Within r2SCAN+rVV10, an I$_{2}$Y(001) slab (space group No. 139) is found to have a γ$_{surf}$ of 0.15 J m-2.
Sc6SeS5 (space group P-3m1) was studied in r2SCAN meta-GGA, where its logarithmic moment ω$_{log}$ of the Eliashberg spectral function at the r2SCAN level equals 16.9 meV, its r2SCAN London penetration depth λ$_{L}$ in the clean limit equals 59 nm, its clean-limit coherence length (r2SCAN) equals 137 nm, its r2SCAN superconducting gap anisotropy on the Fermi surface equals 65 % and its electron–phonon coupling constant times mean square phonon energy in r2SCAN equals 252 meV².
AlAsV$_{6}$ (space group No. 210) was studied in r2SCAN meta-GGA, where its formation enthalpy equals -0.35 eV atom⁻¹.
LiFeAs (space group I-4m2) was studied in r2SCAN meta-GGA, where its average volume per atom equals 16.4 Å3/atom. In the lab, LiFeAs (P4/nmm) shows a volume of 14.94 Å³/atom (100 K, diffraction).
NbO$_{4}$Sc (space group No. 4) was studied in HSE06 hybrid DFT, where its average volume per atom equals 11.8 Å3/atom.
Within r2SCAN meta-GGA, BIrMg (space group No. 180) is found to have a mass density of 9.97 g/cm³, a formation energy ΔE$_{cp}$ relative to the most competing phases of 0 meV per atom, a cohesive energy E$_{c}$ of 5.51 eV atom⁻¹ and a density of states at the Fermi energy of 0.24 per eV per atom.
Within r2SCAN meta-GGA, Pt$_{3}$Ta (space group No. 59) is found to have an average volume per atom of 15.6 Å3/atom. In the lab, it shows a volume of 15.39 Å³/atom (diffraction).
Within Boltzmann equation in r2SCAN, HgMo$_{5}$O$_{32}$TaY$_{9}$ (space group No. 3) (temperature: 300) is found to have a mean phonon thermal conductivity at 300 K calculated with the r2SCAN functional of 1.51 W/(m·K), a 300 K lattice thermal conductivity (LTC) in the lowest-κ direction from r2SCAN Boltzmann transport calculations of 1.24 W/(m·K), a lattice thermal conductivity anisotropy ratio κ$_{max}$/κ$_{min}$ at 300 K (BTE, r2SCAN) of 1.48, an average frequency-normalised phonon broadening at 300 K at the r2SCAN level of 3.4 % and a proportion of κ$_{L}$ due to wave-like phonon tunnelling at 300 K (Boltzmann equation, r2SCAN) of 48.11 %.
AlAsO$_{4}$ (space group No. 65) (temperature: 300, grain: 20) was studied in r2SCAN meta-GGA, where its κ$_{L}$ along c at 300 K (r2SCAN-BTE) equals 69.14 W/(m·K).
O$_{12}$Sn$_{5}$Ti (space group No. 7) was studied in HSE06 hybrid DFT, where its magnetization M equals 0.00 Bohr magnetons per atom.
W₁₁ReAlSi₂₃Bi₄ (space group I4/mmm) was studied in r2SCAN meta-GGA, where its magnetization M equals 0.00 Bohr magnetons per atom.
a HfTe$_{2}$(0001) slab (space group No. 166) was studied in r2SCAN+D4, where its γ$_{surf}$ equals 0.11 J m-2.
Within r2SCAN meta-GGA, Ge3SiO8 (space group Pmmm) (temperature: 300) is found to have a κ$_{L}$ along c at 300 K (r2SCAN-BTE) of 52.54 W/(m·K).
BaCu$_{9}$Zn$_{4}$ (space group No. 140) was studied in r2SCAN meta-GGA, where its formation enthalpy equals -0.10 eV atom⁻¹.
Sc$_{3}$Tc$_{16}$ZnZr$_{4}$ (space group No. 156) (spin-orbit: if heavy) was studied in linear response in r2SCAN, where its electron-phonon coupling parameter λ$_{el}$-ph equals 1.37.
Within r2SCAN meta-GGA, Al$_{6}$As$_{4}$O$_{15}$ (space group No. 2) (temperature: 300) is found to have a κ$_{L}$ along c at 300 K (r2SCAN-BTE) of 6.26 W/(m·K).
TiTa3 (space group R3m) was studied in DFT (PBEsol), where its bulk modulus B equals 181 GPa.
Within r2SCAN+rVV10, Lu4Bi3Te (space group Pm-3m) is found to have a mass density of 10.43 g/cm³, a formation energy ΔE$_{cp}$ relative to the most competing phases of -13 meV per atom, a cohesive energy E$_{c}$ of 4.59 eV atom⁻¹ and a density of states at the Fermi energy of 0.23 per eV per atom.
NaIrSe2 (space group Fd-3m) was studied in r2SCAN+rVV10, where its bulk modulus B equals 81 GPa.
a BiGaO$_{2}$(01$\bar{1}$5) slab (space group No. 166) was studied in r2SCAN meta-GGA, where its γ$_{surf}$ equals 0.23 J m-2.
Within phonons at Γ and the response to a field (r2SCAN), Ag$_{2}$CdGeS$_{4}$ (space group No. 111) (temperature: 900, bands: hse06, carriers: holes, doping: 19) is found to have a low-frequency dielectric constant used as input to AMSET of 9.4 and an effective polar optical phonon energy ħω_po of 32 meV.
Within r2SCAN meta-GGA, Fe3Ni2 (space group I4/mmm) is found to have an average volume per atom of 11.3 Å3/atom.
O$_{6}$Sb$_{2}$W (space group No. 7) was studied in r2SCAN meta-GGA, where its mass density equals 6.77 g/cm³, its formation energy ΔE$_{cp}$ relative to the most competing phases equals -22 meV per atom and its cohesive energy E$_{c}$ equals 5.18 eV atom⁻¹. In the lab, O6Sb2W (tungstibite, P21212) shows a density of 6.9 g/cm³ (single crystal).
BaCsHfNbO$_{6}$ (space group No. 216) was studied in r2SCAN meta-GGA, where its average volume per atom equals 14.3 Å3/atom.